First-principles data

DFT-PBE gives CoCuSn2 (P-3m1) (-0.8% (11-20) biaxial strain) a DOS near E_F (about ±0.2 eV) of 0.617 states/eV per atom, an average v_F of 5.596 10⁵ m/s, a ΔE vs. the undeformed cell of 0.951 meV atom⁻¹ and a mean in-plane stress σ_∥ (positive = tensile) of -1.085 GPa.
PBEsol+D3(BJ) gives wurtzite GeC (P63mc) (started as wurtzite) a volume of 12 A^3/atom.
GFN1-xTB (tight binding) predicts that a 2D sheet of niobium(IV) sulfide has a DOS near E_F (about ±0.2 eV) of 1.478 states/eV per atom and an average in-plane Young's modulus Y_2D of 49.05 N/m.
revTPSS gives WSn2ReS8 (P3m1) a DOS near E_F (about ±0.4 eV) of 0.201 states/eV per atom.
WC gives BaZrGe2 (Pmn21) a DOS near E_F (about ±0.2 eV) of 0.605 states/eV per atom.
revPBE gives L10 NiFe (P4/mmm) (+0.75% uniaxial strain along [001]) a magnetization M of 1.6 μB/atom. As measured, unstrained Fe0.5Ni0.5 (alloy, Fm-3m) has a saturation moment per atom of 1.65 μB (magnetisation).
AM05+U gives Pb2Zn2S3Se (P3m1) a volume of 26 A^3/atom.
DFT-PBEsol gives ordered W0.5Mo0.5N (P-3m1) (strained +0.75% in shear between [1-100] and [0001]) a DOS near E_F (about ±0.2 eV) of 0.430 states/eV per atom, an average v_F of 7.467 10⁵ m/s, a ΔE vs. the undeformed cell of 0.520 meV atom⁻¹ and a shear component of the stress tensor of 2.253 GPa.
DFT-PBEsol gives Al3AsSb2 (P3m1) an electron effective mass m* of 0.10 m₀.
DFT (LDA) gives WRh (Pm-3m) a DOS near E_F (about ±0.2 eV) of 1.728 states/eV per atom and an average v_F of 3.936 10⁵ m/s.
DFT-PBE predicts that ScIn2GaO6 (R3) has a Hill shear modulus of 66.05 GPa, a VRH Young's modulus of 174.7 GPa, a C11 of 280.6 GPa, a C12 of 144.3 GPa and a C13 of 104.7 GPa.
DFT-r2SCAN predicts that hafnium diboride (P6/mmm) (lattice fixed to that of AlB2) has a minimum optical phonon frequency ω_min at the Γ point (imaginary modes negative) of 555.9 1/cm.